Calculated properties

Q: What does DFT (r2SCAN) give for Zr2HfCN2 (space group No. 107) (+1.6% (001) biaxial strain)?
A: The computed VBM–CBM gap is 0.00 eV.

Q: What does PBE0 give for 2H-CrSe2 (+2% biaxial strain in (0001), no Poisson relaxation)?
A: The computed VBM–CBM gap is 1.58 eV.
When CrSe2 (1H (trigonal prismatic) monolayer, P63/mmc) is measured, the band gap is 0.75 eV (monolayer, film, nanostructure, scanning tunneling spectroscopy).

Q: What does GW (G0W0 from PBE) give for ordered Sc0.5Al0.5N (space group No. 156)?
A: The computed VBM–CBM gap is 4.26 eV.

Q: What does DFT (r2SCAN) give for TiNb3O8 (space group No. 65) (-3% [010] uniaxial strain)?
A: The computed VBM–CBM gap is 0.00 eV.

Task: estimate the RPBE result for NbHfSi4 (space group No. 22).
Answer: computed VBM–CBM gap 0.00 eV

Q: What does DFT (r2SCAN) give for Al5AuW2 (space group No. 123)?
A: The computed VBM–CBM gap is 0.00 eV.

Q: What does vdW-DF give for Ta2LiAgO6 (space group No. 65) (P = 4 GPa)?
A: The computed VBM–CBM gap is 1.59 eV.

Q: What does DFT (r2SCAN) give for B2NAs (space group No. 156) (with the lattice vectors of B2NP)?
A: The computed VBM–CBM gap is 0.00 eV.